DFT results

WC-type zirconium monotelluride / r2SCAN+rVV10 / atomic volume: 24.0 Å³/atom [measured: volume = 23.68 Å³/atom (diffraction)]
BaMnP (space group P4/nmm) / HSEsol (remark: doubtful: it relaxed to a cell whose proportions differ from the given one's by over 8%) / atomic volume: 28.0 Å³/atom
NbTa2Mo3 (space group Amm2) / r2SCAN+SOC / atomic volume: 16.7 Å³/atom
ordered In₀.₂₅Ga₀.₇₅As₀.₅Sb₀.₅ (space group R3m, #160), +1.5% biaxial strain in the (11-20) plane / GGA-PBEsol / atomic volume: 27.6 Å³/atom
MgCdZn2Se4 (space group Amm2) / r2SCAN+D3(BJ) / atomic volume: 24.7 Å³/atom
ordered Cd₀.₂Hg₀.₄Zn₀.₄Se (space group R3m, #160), +3.6% biaxial strain in the (0001) plane / MS-PBEl / atomic volume: 28.3 Å³/atom
LuSbO₄ (space group Cmmm, #65) / GGA-PBEsol / atomic volume: 12.9 Å³/atom
Ga₃NAs₂ (space group I4̄m2, #119) / PET-OMat-S+D3(BJ) (machine-learned potential) / atomic volume: 18.5 Å³/atom
AlNaSe₂ (space group R3̄m, #166) / SCAN / atomic volume: 20.7 Å³/atom [measured: AlNaSe2 (C2/c): volume = 24.88 Å³/atom (diffraction)]
GaTlSSe (space group C2/m, #12) / r2SCAN+rVV10 / atomic volume: 24.6 Å³/atom
Ge₂Si (space group Imm2, #44) / PET-OMat-S (machine-learned potential) / atomic volume: 22.5 Å³/atom
orthorhombic tin monosulfide (space group Pnma, #62), +1% biaxial strain in the (100) plane / r2SCAN meta-GGA / atomic volume: 25.8 Å³/atom [measured: unstrained SnS (Pnma): volume = 24.54 Å³/atom (diffraction)]